Compound  Symmetry  System  measured  Method  V/N [Å³/atom]
Hf3MnO  Pm-3m  -  -  AM05  16.1
Sc2NbZn  P4/mmm  -  -  r²SCAN  19.5
TiReSSe3  P3m1  -  -  r2SCAN+D3(BJ)  20.3
CdGe2I6  C2/m  -  -  r2SCAN+rVV10+SOC  35.8
MoN  P6_3/mmc  -0.5% strain applied along the [0001] axis  unstrained MoN (P63mc): volume 10.01 Å³/atom (diffraction)  r²SCAN  10.0
Ta4NiCo  I422  -  -  HSE  15.3
La2AsTe  R-3m  -  -  LDA  29.9
SrZn2F6  P-31m  -  -  WC  14.2
HfAlB4  P6/mmm  1/1 SL  -  r²SCAN  9.2
Ba2AlTaO6  P4/mmm  -  -  GGA-PBEsol  12.7
Pb4S2SeTe  I-4m2  pressure: 1.5 GPa  -  r²SCAN  28.8
TaSe2  R-3m  -  TaSe2 (P63/mmc): volume 21.58 Å³/atom (diffraction)  rVV10  23.2
HfNbRuN3  P312  -  -  r²SCAN  10.9
YNi2Si2  I4/mmm  -  volume 14.97 Å³/atom (diffraction)  LDA  14.2
HfTiGe4  Amm2  (001) plane strained biaxially by -2.4%  -  r²SCAN  16.5
Mg5CdZn4Sn2  I4/mmm  +1.6% biaxial strain in the (001) plane  -  HSE  20.4